First-principles data

formula & symmetry & system & functional & remark & result & expt. \\
\hline
Sn2ZrS3Te3 & P3m1 & -0.8% uniaxial strain along [11-20] & DFT-LDA & - & density of states within about 0.2 eV of the Fermi level 0.280 states/eV per atom & - \\
C$_2$H$_3$InClN & P2$_1$/m & at 0.5 GPa & TPSS & - & hole mass (harmonic mean over directions) 0.140 m_e & - \\
Fe$_2$B & I4/mcm & at 1.5 GPa & DFT (PBEsol) & - & density of states within about 0.2 eV of the Fermi level 0.844 states/eV per atom; spin polarisation near the Fermi level -9.78 %; largest spin moment on one atom 1.654 μB; magnetocrystalline anisotropy (positive for an easy axis) 0.045 meV/atom; magnetocrystalline anisotropy per volume (positive for an easy axis) 0.840 MJ/m³; orbital moment of the most magnetic element 0.038 μB & Fe2B (tetragonal CuAl2-type, I4/mcm) at ambient pressure: ordered moment = 1.9 μB (for Fe); Fe2B (tetragonal, I4/mcm) at ambient pressure: magnetic anisotropy constant = -0.43 MJ/m³ (293 K) \\
Rh$_5$Fe & P4/mmm & - & PET-OMat-S (machine-learned potential) & not the ground state & formation energy -0.01 eV/atom & - \\
PtCu3 & Pm-3m & +1% biaxial strain in the (110) plane & r2SCAN meta-GGA & - & volume 12.6 Å³/atom & - \\
CrRh6Au & P4/mmm & - & r2SCAN meta-GGA & - & bulk modulus 235 GPa & - \\
Co6Ge5Al & Cmmm & - & r2SCAN meta-GGA & - & density 8.623 g/cm³; mean distance to the nearest neighbour 2.475 Å; lattice constant a 4.045 Å; lattice constant b 12.29 Å; lattice constant c 5.763 Å; mean distance from the Ge site to its 8 nearest neighbours 2.491 Å & - \\
LiMgLa2Ru2Si4 & C222 & -1.5% biaxial strain in the (001) plane & HSE06 hybrid DFT & - & volume 17.9 Å³/atom & - \\
Sb$_2$B$_2$PAs$_3$ & Cm & - & r2SCAN meta-GGA & - & volume 21.1 Å³/atom & - \\
Na2LiAsSe4 & I-4 & - & DFT (PBEsol) & - & onset of strong absorption (10 per μm) 2.036 eV; reflectance at 589 nm 29.47 %; refractive index at 589 nm 3.275; extinction coefficient at 589 nm 0.548; refractive index at 193 nm 1.553; extinction coefficient at 193 nm 1.370 & - \\
alpha-N & Pa-3 & at 0.5 GPa & DFT-LDA & doubtful: the result may owe much to the strain of another method's geometry & calculated smallest direct gap 7.020 eV & N2 (Pa-3): optical gap = 8.5 eV (film, 6 K, VUV absorption) \\
FeCoPtNi & Pmmm & +1% biaxial strain in the (001) plane, other dimensions held & r2SCAN meta-GGA & - & magnetic moment 1.49 μB/atom & unstrained Fe0.25Co0.25Ni0.25Pt0.25 (alloy, Fm-3m): saturation moment per atom = 1.464 μB (magnetization isotherm at 50 K) \\
Mg$_8$SeTe$_7$ & Fmm2 & - & WC & - & calculated band gap 2.19 eV & - \\
CsRhS2 & R3m & - & AM05 & - & calculated smallest direct gap 1.200 eV & - \\
NbV$_2$Ge$_6$ & C222 & -0.75% biaxial strain in the (010) plane & DFT (PBEsol) & - & volume 14.7 Å³/atom & - \\
WAl$_5$ & R32 & +2% biaxial strain in the (10-10) plane & OFR2 & - & calculated band gap 0.00 eV & - \\
ScSF & P6$_3$/mmc & - & MS1 & - & volume 14.8 Å³/atom & - \\
GdCo$_2$Ge$_2$ & I4/mmm & +3% shear strain between [001] and [100] & DFT (PBEsol) & - & mean distance to the nearest neighbour 2.442 Å; shortest distance from Gd to its first shell of neighbours 3.023 Å; longest distance from Gd to its first shell of neighbours 3.246 Å & - \\
WMo3 & P2/m & - & SCAN & - & density of states within about 0.2 eV of the Fermi level 0.516 states/eV per atom; mean Fermi velocity 7.915 10⁵ m/s & - \\
C$_6$H$_{17}$AsN$_2$O$_5$ & P$\bar{1}$ & - & PBEsol+D3(BJ) & doubtful: it includes the strain energy of another functional's geometry & formation energy -0.52 eV/atom & - \\
YAgCuIn & F$\bar{4}$3m & - & r2SCAN meta-GGA & without LO-TO splitting & highest zone-center phonon 173 cm-1 & - \\
SrSb$_4$ & P2$_1$/c & - & r2SCAN meta-GGA & - & formation energy -0.40 eV/atom & - \\
C$_{10}$H$_8$I$_2$N$_2$Pt & C2/c & at 1 GPa & HSE06+D3 & - & volume 12.3 Å³/atom & C10H8I2N2Pt (C2/c) at ambient pressure: volume = 13.24 Å³/atom (295 K, diffraction) \\
TiIr$_2$ & Fd$\bar{3}$m & - & RPA@r²SCAN & - & formation energy -0.35 eV/atom & - \\